Computed values

Ba2Mg2SeS3 (Pmm2) was studied in r2SCAN+D3(BJ)-ATM, where its static dielectric constant ε_0 equals 12.6.

Within WC, Zr6Nb (R-3, No. 148) is found to have a DOS within ~0.2 eV of E_F of 1.425 states/eV per atom.

Within MACE-MPA-0 (machine-learned potential), Zr6AlC (R-3, No. 148) is found to have a polycrystalline shear modulus in the Voigt-Reuss-Hill approximation of 31.30 GPa, a VRH Young's modulus of 84.53 GPa, a single-crystal elastic constant C11 of 141.6 GPa, a single-crystal elastic constant C12 of 65.48 GPa, a single-crystal elastic constant C13 of 62.69 GPa and a single-crystal elastic constant C33 of 187.0 GPa.

Within SevenNet-l3i5 (machine-learned potential), ordered Hf0.5Zr0.5Ni (Amm2, No. 38) is found to have a polycrystalline shear modulus in the Voigt-Reuss-Hill approximation of 20.59 GPa, a VRH Young's modulus of 58.63 GPa, a Hill-averaged Poisson ratio of 0.423, an aggregate compressional wave velocity V_P of 3.995 km s⁻¹, an aggregate shear-wave velocity V_S of 1.455 km s⁻¹ and a Θ_D (elastic) of 193.1 K.

magnesium sulphate (MgSO4) (Cmcm, No. 63) was studied in r2SCAN meta-GGA, where its polycrystalline shear modulus in the Voigt-Reuss-Hill approximation equals 58.12 GPa, its VRH Young's modulus equals 140.3 GPa, its maximum zone-centre phonon frequency ω_max of the modelled cell equals 1244 cm-1, its Hill-averaged Poisson ratio equals 0.207, its aggregate compressional wave velocity V_P equals 7.177 km s⁻¹ and its aggregate shear-wave velocity V_S equals 4.362 km s⁻¹.

Within revTPSS, CaIrRuGe2 (I-4m2, No. 119) is found to have a DOS within ~0.2 eV of E_F of 0.501 states/eV per atom.

Within HSE06 hybrid DFT, ordered Cs0.5Rb0.5CaP (P4mm, No. 99) is found to have a theoretical lowest direct band-gap energy E_dir of 2.578 eV and a hole eff. mass (directional harmonic avg.) of 0.937 m0.

TaW5 (Cmmm) was studied in SevenNet-l3i5 (machine-learned potential), where its volume per atom equals 16.4 A^3/atom.

Within DFT (PBEsol), CaPdAuP2 (I-4m2, No. 119) is found to have a resistivity ρ at 300 K of 33.5 μΩ-cm.

Within PET-OMAD-S+D3(BJ) (machine-learned potential), YInCu2O4 (P-3m1) (1 + 1 superlattice) is found to have a bulk modulus K of 130 GPa.

Within PET-MAD-S 1.6 (machine-learned potential), wurtzite GaN (P63mc) is found to have a volume per atom of 11.4 A^3/atom. In the lab, it shows a volume of 11.52 Å³/atom (diffraction).

Nb5Ni (Cmmm, No. 65) (at p = 10 GPa) was studied in vdW-DF3-opt1, where its DOS within ~0.2 eV of E_F equals 0.939 states/eV per atom.

trigonal selenium ((0001) biaxial strain, ε = -2%) was studied in r2SCAN+D3(BJ) (remark: doubtful: two programs disagree under rev-vdW-DF2), where its c-axis length equals 5.069 angstrom, its mean nearest-neighbor separation equals 2.391 angstrom, its distance from selenium to the closest atom in its first coordination shell equals 2.391 angstrom and its maximum first-shell Se–neighbour separation r_max equals 2.391 angstrom. As measured, unstrained Se (metallic, hexagonal A8, P3121) has a = 4.364, c = 4.959 Å (298 K).

AlBN2 (Pmc2_1, No. 26) ((001) biaxial strain, ε = -0.5%) was studied in r2SCAN meta-GGA, where its strain-induced change in total energy equals 0.885 meV atom⁻¹ and its mean biaxial stress (tension positive) equals -3.052 GPa.

Within DFT-LDA, HgInBiSe (R3m, No. 160) is found to have a formation energy per atom of -0.09 eV/atom.

Within HSE06 hybrid DFT, CoNiP (P4/nmm) is found to have a single-crystal elastic constant C33 of 464.3 GPa, a single-crystal elastic constant C44 of 65.94 GPa, a Hill-averaged Poisson ratio of 0.324, an aggregate compressional wave velocity V_P of 6.693 km s⁻¹, an aggregate shear-wave velocity V_S of 3.414 km s⁻¹ and a Θ_D (elastic) of 515.6 K.